Computed values

PET-OMat-S (machine-learned potential) gives cesium cobalt selenide (Cs2CoSe2) [Ibam] (remark: not the ground state) a volume per atom of 35.8 Å³/atom. DFT-PBEsol gives Ba2H3NO6 [P-62m] (under uniaxial strain of -1% in the [0001] direction) a lowest optical phonon frequency at Γ (imaginary shown as negative) of -52.82 cm^-1, a direction-averaged optical dielectric constant of 2.985, a static refractive index n(0) averaged over directions of 1.728 and a birefringence (n_e − n_o) of -0.054. Experimentally, unstrained Ba2H3NO6 (P-62m) has a size of the birefringence of 0.08 (at 589.6 nm, retardation in a polarizing microscope). revPBE gives a sheet of niobium ditelluride a ΔH_f of -0.46 eV/atom. rev-vdW-DF2 gives GeGaSbS4 [R3m] a ΔH_f of -0.43 eV/atom. DFT-r2SCAN gives LiInOTe [Pmm2] a DOS near E_F (about ±0.2 eV) of 0.198 states/eV per atom and a mean Fermi velocity ⟨v_F⟩ of 4.571 10⁵ m/s. DFT-PBEsol gives Co2NiCu2 intermetallic [P3m1] (under uniaxial strain of +0.75% in the [0001] direction) an a-axis lattice constant of 2.469 Å, a c of 20.45 Å, a density of 9.345 g/cc, a ⟨d_NN⟩ of 2.444 Å, a minimum first-shell distance around Ni of 2.426 Å and a longest Ni bond length in the first coordination shell of 2.482 Å. revPBE predicts that NiCu2Al intermetallic [F-43m] has a DOS near E_F (about ±0.2 eV) of 0.422 states/eV per atom and a mean Fermi velocity ⟨v_F⟩ of 7.828 10⁵ m/s. MACE-MPA-0+D3(BJ) (machine-learned potential) gives In5PAs2Sb2 [Imm2] (remark: without LO-TO splitting) a highest phonon wavenumber at q = 0 (without LO–TO splitting) of 315 cm^-1.